MnFe5Co [Cm], +1.5% biaxial strain in the (100) plane; DFT (PBE); electronic DOS in a window of about ±0.2 eV centered on the Fermi energy: 0.958 states/eV per atom; spin polarization around the Fermi energy: 41.31 %; maximum spin magnetic moment on a single atom: 2.476 Bohr magnetons; strain energy E_s: 5.977 meV per atom; average of the two in-plane principal stresses (tension taken as positive): 5.250 GPa
Ag4OS [P-43m]; r2SCAN meta-GGA; calculated E_g: 1.07 eV
cubic silver oxide; SCAN; calculated E_g: 0.24 eV [measured: band gap 1.35 eV (approximate)]
Ge3Si3N8 [R-3m], +1.5% biaxial strain in the (0001) plane; SevenNet-0 (machine-learned potential); strain energy E_s: 8.322 meV per atom; average of the two in-plane principal stresses (tension taken as positive): 9.213 GPa
Nb3TaSb4 [C2]; DFT-LDA (remark: doubtful: it includes the strain energy of another functional's geometry); heat of formation: -0.19 eV per atom
GeSi5N8 [Pm], -2.25% uniaxial strain along [001], other dimensions held; GFN1-xTB (tight binding); calculated E_g: 4.29 eV
B2 MgAu; DFT (PBEsol); electronic DOS in a window of about ±0.2 eV centered on the Fermi energy: 0.281 states/eV per atom; shear modulus (VRH average): 32.55 GPa; VRH-averaged elastic modulus E: 87.53 GPa; elastic tensor component C11: 111.3 GPa; elastic tensor component C12: 84.96 GPa; elastic tensor component C44: 58.72 GPa
In2Mg3O5F2 [I4/mmm]; DFT (PBEsol); cell volume per atom: 13.1 Å3/atom
MgSiPAs [R3m]; PET-MAD-S 1.6 (machine-learned potential); bulk modulus B_0: 57 GPa
VInCsO4 [Imm2]; PBE+U; cell volume per atom: 21.8 Å3/atom
marcasite-type ruthenium diantimonide [Pnnm]; DFT (PBE); cell volume per atom: 22.3 Å3/atom [measured: volume 21.05 Å³/atom (diffraction)]
Nb2S3Se [P3m1]; DFT-LDA; cell volume per atom: 19.1 Å3/atom
α-PbO2-type germanium dioxide; rSCAN (remark: doubtful: it includes the strain energy of another functional's geometry); heat of formation: -1.79 eV per atom [measured: GeO2 (phase not stated): formation enthalpy -580 kJ/mol (298 K)]
AlFe3Mo3Ge [Pm], +2.4% biaxial strain in the (010) plane; DFT (PBE); maximum distance from Fe to its first-shell neighbors: 2.951 Å; ε_⊥ (normal to the (010) plane): -1.626 %
V2HfO6 [C222], no spin; rSCAN; calculated E_g: 0.00 eV
WZrSe2Te2 [P3m1]; r2SCAN meta-GGA (remark: doubtful: it includes the strain energy of another functional's geometry); heat of formation: -0.60 eV per atom
CrFeBr6, sheet, -0.8% biaxial strain in its plane; rSCAN (remark: not the ground state); electron affinity: 5.99 eV
CsLaNb2O7 [P4/mmm]; DFT (PBEsol); length of lattice vector a: 3.884 Å; unit cell dimension c: 11.26 Å; calculated density: 5.567 g/cm³; average nearest-neighbor distance ⟨d_NN⟩: 2.105 Å [measured: a = 3.908, c = 11.16 Å (296 K, diffraction)]
ZnCdF4 [Cmmm]; HSE06@PBE; calculated smallest direct gap: 5.329 eV
Cs2PbSnBr2Cl4 [I4/mmm]; r2SCAN meta-GGA; calculated smallest direct gap: 1.359 eV
SbNbTe4 [Cmmm]; r2SCAN meta-GGA (remark: doubtful: it includes the strain energy of another functional's geometry); heat of formation: -0.05 eV per atom
PdCo3 [Imm2], spins ferromagnetic; DFT (PBEsol); cell volume per atom: 11.6 Å3/atom
L10 NiFe; MACE-MPA-0 (machine-learned potential); heat of formation: -0.05 eV per atom
Cu3Au-type Pt3Ti; DFT (PBEsol); calculated density: 17.79 g/cm³; average nearest-neighbor distance ⟨d_NN⟩: 2.754 Å; length of lattice vector a: 3.895 Å; mean distance d_avg of the 12 nearest atoms from the Pt site: 2.754 Å [measured: a = 3.898 Å (L1_2, 298 K)]